Calculated properties

r2SCAN run on tetragonal Ta8Rh (100) surface (I4/mmm) finished: surface energy γ = 2.88 J m-2
PBEsol run on monoclinic Ba5SrO6 (C2/m) finished: average volume per atom = 20.0 Å³ per atom
r2SCAN run on monoclinic TiGe11N16 (10-2) surface (Pm) (remark: may be polar) finished: surface energy γ = 1.60 J m-2
r2SCAN run on orthorhombic Y2Cu3 (Cmce) finished: modulus of elasticity in shear = 23 GPa, elastic modulus (E) = 62 GPa
r2SCAN run on La2GeS (R-3m), (10-14) surface finished: Ead (intact H2, r2SCAN) = -0.14 eV
r2SCAN run on monoclinic Sc4SiTe3 (P2/c), neutral V(Te) center, Te-rich finished: defect formation enthalpy ΔHf = 3.90 eV
r²SCAN+rVV10 run on Ge3Se4 (P212121) finished: bulk modulus B0 = 19 GPa
HSE06 run on rock salt scandium(III) nitride (Fm-3m) finished: calculated minimum direct band gap = 2.00 eV, crystallographic density Dx = 4.33 g cm⁻³ [experiment: smallest direct gap = 2.1 eV (rock-salt), density = 4.2 g/cm³]
r2SCAN run on cubic Ti5Re24 (I-43m) finished: modulus of elasticity in shear = 99 GPa, elastic modulus (E) = 271 GPa
r2SCAN run on rhombohedral ordered ZnSe0.25S0.75 (R3m) finished: r2SCAN high-frequency relative permittivity = 5.67
DD-r²SCANH with spin-orbit coupling run on rhombohedral BiCuP2S6 (R-3) finished: calculated energy gap = 2.31 eV
r2SCAN run on orthorhombic VCr2C2 (Cmcm) finished: average volume per atom = 9.6 Å³ per atom [experiment: volume = 9.27 Å³/atom (diffraction)]
r2SCAN run on tetragonal ScTiO (P4/nmm), no spin finished: crystallographic density Dx = 4.55 g cm⁻³, atomisation energy per atom = 5.95 eV atom⁻¹, total DOS at the Fermi energy = 0.685 per eV per atom
r2SCAN run on monoclinic ordered Hf1.5Ti0.5N (31-1) surface (C2/m) finished: electron work function = 3.65 eV
r2SCAN run on NaCaIrH6 (F-43m) finished: modulus of elasticity in shear = 32 GPa, elastic modulus (E) = 79 GPa
r²SCAN+rVV10 run on Ba6ZrS8 (Fm-3m) finished: bulk modulus B0 = 45 GPa